{"formula": "tetragonal ordered ReSTe₀.₅Se₀.₅", "sg": "P4̄m2", "case": "(2,2) superlattice", "xc": "HSE12", "computed E_gap [eV]": 0.86}
{"formula": "MgSnO3", "sg": "Cmcm", "xc": "HSE", "optical absorption threshold at 10 per micron [eV]": 5.117, "reflectance R at λ = 589 nm [%]": 9.470, "n at 589 nm": 1.889, "extinction coefficient at 589 nm": 0.000, "n at 193 nm": 2.125, "extinction coefficient at 193 nm": 0.331}
{"formula": "orthorhombic Cu₃Ag₃Al₂", "sg": "Pmm2", "case": "(1,1) superlattice", "xc": "EAM (force field)", "elastic-constant Debye temperature T_D [K]": 273.6}
{"formula": "tetragonal AgCuAuBr₄", "sg": "I4̄", "xc": "GFN1-xTB (tight binding)", "remark": "doubtful: it relaxed to a cell whose proportions differ from the given one's by over 8%", "density of electronic states g(E) within roughly 0.4 eV on either side of the Fermi level [states/eV per atom]": 1.817}
{"formula": "orthorhombic SrCuO₂", "xc": "r2SCAN+rVV10", "remark": "doubtful: it includes the strain energy of another functional's geometry", "E_f [eV per atom]": -1.96}
{"formula": "tetragonal Pd₂AuZn", "sg": "P4/mmm", "xc": "HSE", "computed E_gap [eV]": 0.00}
{"formula": "monoclinic CsGdSeS", "sg": "P2/c", "case": "(2,2) superlattice", "xc": "MACE-MPA-0+D3(BJ) (machine-learned potential)", "volume [A^3/atom]": 30.8}
{"formula": "tetragonal Sc₂HfIn", "sg": "P4/mmm", "xc": "r²SCAN", "density of electronic states g(E) within roughly 0.4 eV on either side of the Fermi level [states/eV per atom]": 0.909}
{"formula": "monoclinic CaCdP", "sg": "C2/m", "xc": "r²SCAN", "optical absorption threshold at 10 per micron [eV]": 2.024, "reflectance R at λ = 589 nm [%]": 40.97, "n at 589 nm": 4.447, "extinction coefficient at 589 nm": 0.681, "n at 193 nm": 1.150, "extinction coefficient at 193 nm": 1.704}
{"formula": "α-ThSi2-type calcium disilicide", "observed": "CaSi2 (6-layer polytype, R-3m): formation enthalpy -113.4 kJ/mol (powder, 298 K, Knudsen effusion mass spectrometry and microbalance)", "xc": "r²SCAN", "E_f [eV per atom]": -0.41}
{"formula": "hexagonal Ni₆SnSb", "sg": "P6̄m2", "case": "(1,1) superlattice", "xc": "HSE", "remark": "doubtful: it includes the strain energy of another functional's geometry", "E_f [eV per atom]": -0.17}
{"formula": "orthorhombic HfZr₂Rh₃", "sg": "Immm", "xc": "r²SCAN", "density of electronic states g(E) within roughly 0.4 eV on either side of the Fermi level [states/eV per atom]": 0.473}
{"formula": "Mo3MnInSnC2", "sg": "P3m1", "case": "1 + 1 superlattice", "xc": "r²SCAN", "net spin moment [μ_B/atom]": 0.20}
{"formula": "trigonal ordered AgAl₀.₅Ga₀.₅O₂", "sg": "P3̄m1", "case": "(3,3) superlattice", "xc": "r2SCAN+D3(BJ)", "conduction-band effective mass [m0]": 0.61}
{"formula": "trigonal Na₂TiAlTe₄", "sg": "P3̄m1", "case": "(2,2) superlattice", "xc": "LDA", "density of electronic states g(E) within roughly 0.4 eV on either side of the Fermi level [states/eV per atom]": 0.434, "DOS spin polarization near E_F [%]": 42.17, "largest local spin magnetic moment μ_spin [μ_B]": 0.694}
{"formula": "davemaoite (calcium metasilicate)", "sg": "Pm3̄m", "xc": "GGA-PBEsol", "conduction-band effective mass [m0]": 0.38}
{"formula": "Ir2Rh4Al3Ga3", "sg": "Pmmm", "case": "2 + 2 superlattice", "xc": "r²SCAN", "volume [A^3/atom]": 13.4}
{"formula": "rhombohedral AgAuC₂O₆", "sg": "R3̄", "case": "(1,1) superlattice", "xc": "MS-B86bl", "remark": "doubtful: it includes the strain energy of another functional's geometry", "E_f [eV per atom]": -0.55}
{"formula": "tetragonal W₂CoNi", "sg": "I4/mmm", "xc": "HSE", "computed E_gap [eV]": 0.00}
{"formula": "tetragonal U₂BiSbTe₂", "sg": "P4̄m2", "case": "(1,1) superlattice", "xc": "MACE-MPA-0 (machine-learned potential)", "isotropic shear modulus μ (Hill approximation) [GPa]": 31.91, "Hill Young's modulus E_H [GPa]": 81.02, "highest Gamma-point phonon wavenumber of the calculated cell [1/cm]": 122.0, "Poisson's ratio (Hill)": 0.270}
{"formula": "RbKH2S2O6", "sg": "P1", "case": "1 + 1 superlattice", "xc": "MACE-MPA-0+D3(BJ) (machine-learned potential)", "bulk modulus [GPa]": 21}
{"formula": "tetragonal ordered MgS₀.₂₅Se₀.₇₅", "sg": "I4̄2m", "xc": "GLLB-SC", "computed E_gap [eV]": 5.25}
{"formula": "LaAlTe2", "sg": "Pm", "xc": "HSE", "computed E_gap [eV]": 0.68}
{"formula": "monoclinic Ti₂AlInN", "sg": "P2/m", "case": "(1,1) superlattice", "xc": "r²SCAN", "density of electronic states g(E) within roughly 0.4 eV on either side of the Fermi level [states/eV per atom]": 0.483}